Calculated properties

Nb₄C₂SeSTe₂ [No. 8], (100) biaxial strain, ε = +1%
functional: r2SCAN+D3(BJ)
a-axis lattice constant: 19.33 Å
cell length b: 3.383 Å
unit-cell edge length c: 5.851 Å
density: 6.938 g/cm3
average nearest-neighbor distance: 2.424 Å
minimum first-shell coordination distance d<sub>min</sub> of Se: 2.615 Å

CaCuAs [#194]
functional: r2SCAN meta-GGA
a-axis lattice constant: 4.157 Å
unit-cell edge length c: 7.949 Å
density: 4.984 g/cm3
average nearest-neighbor distance: 2.639 Å
lab value: a = 4.184 Å (X-ray diffraction)

ZnAl4As4S [R3m]
functional: r2SCAN meta-GGA
a-axis lattice constant: 3.987 Å
unit-cell edge length c: 48.57 Å
density: 3.763 g/cm3
average nearest-neighbor distance: 2.402 Å
minimum first-shell coordination distance d<sub>min</sub> of Al: 2.284 Å
distance from Al to its farthest first-shell neighbor: 2.471 Å

VRh3Ga2 [P4/mmm]
functional: r2SCAN meta-GGA
a-axis lattice constant: 2.855 Å
unit-cell edge length c: 9.931 Å
density: 10.24 g/cm3
average nearest-neighbor distance: 2.597 Å

HgBiAs [P3m1]
functional: r2SCAN meta-GGA
a-axis lattice constant: 4.151 Å
unit-cell edge length c: 5.844 Å
density: 9.227 g/cm3
average nearest-neighbor distance: 2.923 Å
average bond length from Hg to its 6 closest atoms: 3.239 Å

Hf<sub>2</sub>NbTe<sub>2</sub> [#139]
functional: rVV10
a-axis lattice constant: 3.683 Å
unit-cell edge length c: 18.32 Å
density: 9.420 g/cm3
average nearest-neighbor distance: 2.987 Å

CaPdNiP<sub>2</sub> [#119]
functional: r2SCAN meta-GGA
a-axis lattice constant: 4.024 Å
unit-cell edge length c: 9.531 Å
density: 5.749 g/cm3
average nearest-neighbor distance: 2.453 Å

GeSnS<sub>3</sub>Te [#156]
functional: r2SCAN+D3(BJ)
a-axis lattice constant: 3.618 Å
unit-cell edge length c: 12.20 Å
density: 4.984 g/cm3
average nearest-neighbor distance: 2.573 Å
minimum first-shell coordination distance d<sub>min</sub> of Sn: 2.555 Å
distance from Sn to its farthest first-shell neighbor: 2.555 Å

LuZrTi<sub>2</sub>P<sub>2</sub> [#107], -0.75% biaxial strain parallel to (001)
functional: r2SCAN meta-GGA
a-axis lattice constant: 3.717 Å
unit-cell edge length c: 14.67 Å
density: 6.943 g/cm3
average nearest-neighbor distance: 2.662 Å
minimum first-shell coordination distance d<sub>min</sub> of Ti: 2.619 Å
distance from Ti to its farthest first-shell neighbor: 2.642 Å

rutile germanium oxide, uniaxially strained by +2% along [110]
functional: r2SCAN meta-GGA
a-axis lattice constant: 4.461 Å
unit-cell edge length c: 2.851 Å
density: 6.125 g/cm3
average nearest-neighbor distance: 1.875 Å
minimum first-shell coordination distance d<sub>min</sub> of Ge: 1.869 Å
distance from Ge to its farthest first-shell neighbor: 1.954 Å
lab value: unstrained GeO2 (P42/mnm): a = 4.395, c = 2.86 Å (X-ray diffraction); unstrained GeO2 (rutile structure, P42/mnm): density = 6.279 g/cm³ (298 K)

BaSrMo<sub>2</sub>O<sub>8</sub> [#119]
functional: r2SCAN meta-GGA
a-axis lattice constant: 7.859 Å
unit-cell edge length c: 6.987 Å
density: 4.193 g/cm3
average nearest-neighbor distance: 1.911 Å
average bond length from Mo to its 4 closest atoms: 1.769 Å

Zr<sub>4</sub>TiGa [#123]
functional: r2SCAN meta-GGA
a-axis lattice constant: 3.128 Å
unit-cell edge length c: 12.80 Å
density: 6.397 g/cm3
average nearest-neighbor distance: 2.988 Å
average bond length from Ti to its 12 closest atoms: 3.065 Å

Ba<sub>2</sub>IrCu [#160], +0.75% biaxial strain parallel to (0001)
functional: r2SCAN meta-GGA
a-axis lattice constant: 4.422 Å
unit-cell edge length c: 25.38 Å
density: 6.149 g/cm3
average nearest-neighbor distance: 2.900 Å
minimum first-shell coordination distance d<sub>min</sub> of Cu: 2.553 Å
distance from Cu to its farthest first-shell neighbor: 2.553 Å

Mo<sub>4</sub>S<sub>7</sub>Te [#160]
functional: GGA-PBEsol
a-axis lattice constant: 6.948 Å
unit-cell edge length c: 15.92 Å
density: 5.508 g/cm3
average nearest-neighbor distance: 2.415 Å

Sc<sub>3</sub>InN<sub>4</sub> [#221], uniaxially strained by -3% along [111]
functional: r2SCAN meta-GGA
a-axis lattice constant: 4.528 Å
density: 5.473 g/cm3
average nearest-neighbor distance: 2.264 Å
minimum first-shell coordination distance d<sub>min</sub> of N: 2.264 Å
distance from N to its farthest first-shell neighbor: 2.264 Å
mean lateral strain ε<sub>lat</sub>: 0.627 %

GaAl<sub>2</sub>AsSb<sub>2</sub> [#156]
functional: r2SCAN meta-GGA
a-axis lattice constant: 4.235 Å
unit-cell edge length c: 20.95 Å
density: 4.514 g/cm3
average nearest-neighbor distance: 2.570 Å

ScZrZn<sub>2</sub> [#123]
functional: r2SCAN meta-GGA
a-axis lattice constant: 3.288 Å
unit-cell edge length c: 6.795 Å
density: 6.034 g/cm3
average nearest-neighbor distance: 2.866 Å

NaScS<sub>2</sub> [#160]
functional: r2SCAN meta-GGA
a-axis lattice constant: 3.738 Å
unit-cell edge length c: 20.26 Å
density: 2.684 g/cm3
average nearest-neighbor distance: 2.662 Å

Ba<sub>2</sub>IrO<sub>4</sub> [#139], uniaxially strained by -0.5% along [110]
functional: r2SCAN meta-GGA
a-axis lattice constant: 4.005 Å
unit-cell edge length c: 13.37 Å
density: 8.224 g/cm3
average nearest-neighbor distance: 2.213 Å
minimum first-shell coordination distance d<sub>min</sub> of Ba: 2.683 Å
distance from Ba to its farthest first-shell neighbor: 2.844 Å
lab value: unstrained Ba2IrO4 (K2NiF4-type layered perovskite, tetragonal, I4/mmm): a = 4.03, c = 13.333 Å

Ga<sub>4</sub>SnSb<sub>2</sub>Te [#121], P = 2 GPa
functional: r2SCAN meta-GGA
a-axis lattice constant: 6.085 Å
unit-cell edge length c: 12.23 Å
density: 5.638 g/cm3
average nearest-neighbor distance: 2.614 Å
minimum first-shell coordination distance d<sub>min</sub> of Te: 2.712 Å
distance from Te to its farthest first-shell neighbor: 2.712 Å

ZrTiSi<sub>4</sub> [#38]
functional: r2SCAN meta-GGA
a-axis lattice constant: 3.613 Å
cell length b: 3.603 Å
unit-cell edge length c: 14.27 Å
density: 4.496 g/cm3
average nearest-neighbor distance: 2.530 Å

CsNa<sub>2</sub>H<sub>2</sub>F [#71]
functional: r2SCAN meta-GGA
a-axis lattice constant: 4.146 Å
cell length b: 4.580 Å
unit-cell edge length c: 11.75 Å
density: 2.975 g/cm3
average nearest-neighbor distance: 2.391 Å
average bond length from Na to its 5 closest atoms: 2.298 Å

MnGaSn [#107], +1% biaxial strain parallel to (001)
functional: r2SCAN meta-GGA
a-axis lattice constant: 3.558 Å
unit-cell edge length c: 8.856 Å
density: 7.211 g/cm3
average nearest-neighbor distance: 2.847 Å
minimum first-shell coordination distance d<sub>min</sub> of Ga: 2.846 Å
distance from Ga to its farthest first-shell neighbor: 2.971 Å

wolframite-type scandium orthotantalate
functional: HSE06 hybrid DFT
a-axis lattice constant: 4.801 Å
cell length b: 5.686 Å
unit-cell edge length c: 5.109 Å
density: 6.906 g/cm3
average nearest-neighbor distance: 1.951 Å
conventional unit cell angle β: 91.44 °

3C-germanium carbide
functional: r2SCAN meta-GGA
a-axis lattice constant: 4.571 Å
density: 5.888 g/cm3
average nearest-neighbor distance: 1.979 Å
average bond length from Ge to its 4 closest atoms: 1.979 Å

CdZn3SeTe3 [R3m], at 8 GPa
functional: r2SCAN meta-GGA
a-axis lattice constant: 4.155 Å
unit-cell edge length c: 40.71 Å
density: 6.304 g/cm3
average nearest-neighbor distance: 2.499 Å
minimum first-shell coordination distance d<sub>min</sub> of Zn: 2.366 Å
distance from Zn to its farthest first-shell neighbor: 2.544 Å

Mg<sub>2</sub>Si<sub>2</sub>P<sub>3</sub>Bi [#5]
functional: r2SCAN meta-GGA
a-axis lattice constant: 11.97 Å
cell length b: 5.852 Å
unit-cell edge length c: 6.019 Å
density: 3.629 g/cm3
average nearest-neighbor distance: 2.374 Å
conventional unit cell angle β: 118.0 °

Y<sub>3</sub>Ru<sub>2</sub>In [#123]
functional: r2SCAN meta-GGA
a-axis lattice constant: 3.461 Å
unit-cell edge length c: 11.00 Å
density: 7.357 g/cm3
average nearest-neighbor distance: 2.988 Å
average bond length from Y to its 13 closest atoms: 3.200 Å

In<sub>2</sub>BiSbS<sub>6</sub> [#31]
functional: GGA-PBEsol
a-axis lattice constant: 3.871 Å
cell length b: 9.290 Å
unit-cell edge length c: 13.04 Å
density: 5.333 g/cm3
average nearest-neighbor distance: 2.582 Å

NaTlSe2 [P-6m2]
functional: r2SCAN meta-GGA
a-axis lattice constant: 4.701 Å
unit-cell edge length c: 6.113 Å
density: 5.469 g/cm3
average nearest-neighbor distance: 2.794 Å

In<sub>5</sub>Ga<sub>2</sub>Sb<sub>3</sub>As<sub>4</sub> [#160], uniaxially strained by -3.6% along [0001]
functional: r2SCAN meta-GGA
a-axis lattice constant: 4.412 Å
unit-cell edge length c: 72.45 Å
density: 5.623 g/cm3
average nearest-neighbor distance: 2.609 Å
minimum first-shell coordination distance d<sub>min</sub> of In: 2.597 Å
distance from In to its farthest first-shell neighbor: 2.779 Å

ZrNb<sub>5</sub> [#65], P = 7.5 GPa
functional: r2SCAN meta-GGA
a-axis lattice constant: 4.714 Å
cell length b: 13.86 Å
unit-cell edge length c: 3.296 Å
density: 8.573 g/cm3
average nearest-neighbor distance: 2.784 Å
⟨d<sub>NN</sub>⟩ (Zr site, 8-fold coordination): 2.907 Å